Simulation summary

* B2Al3N4P (space group I-4m2, no. 119): PBEsol+D3(BJ) theoretical smallest direct gap 0.854 eV
* Mn2Fe5Zn intermetallic (space group I4/mmm, no. 139): r²SCAN (remark: doubtful: it relaxed to a cell whose proportions differ from the given one's by over 8%) volume 12.7 Å³ per atom
* Fe2AlB2 (space group Cmmm), spins 120° spiral: PBEsol net moment 0.00 μB per atom [expt.: Fe2AlB2 (orthorhombic Fe2AlB2 type, Cmmm): saturation moment per atom = 0.5 μB (powder, SQUID magnetometry)]
* As4Te5 (space group P2_1/m, no. 11): HSE06+D3 lattice constant a 8.011 Å, lattice constant b 8.812 Å, lattice constant c 8.687 Å, density 5.194 g/cm³, mean distance to the nearest neighbour 2.570 Å, β of the conventional cell 102.1 °
* iron aluminum sulfide Fe2AlS2 (space group I4/mmm, no. 139), on the lattice of Fe2TlS2: r²SCAN density of states within about 0.2 eV of the Fermi level 0.349 states/eV per atom
* C3H7NO2Se (space group P212121): HSE06+D3(BJ) theoretical smallest direct gap 5.609 eV
* YScCTe (space group P6_3mc, no. 186), on the lattice of YScCSe: PBEsol bulk modulus 149 GPa
* Si2CN4 (space group Aea2, no. 41), -1.5% biaxial strain in the (010) plane: HSE06 (remark: doubtful) hole mass (harmonic mean over directions) 2.288 m_e
* SrHOF (space group P6_3mc, no. 186), +4.5% shear strain between [1-100] and [11-20]: HSE06 theoretical band gap 6.45 eV
* W3Nb3Pt2 (space group Pmm2): TM energy of formation -0.18 eV per atom
* magnesium cadmium zinc sulfide Mg2CdZnS4 (space group P3m1, no. 156), P3m1 order with 10% unlike pairs: HSE06 energy of formation -1.18 eV per atom
* SrCaCo4Al4N8 (space group P1, no. 1): SevenNet-0 (machine-learned potential) volume 11.4 Å³ per atom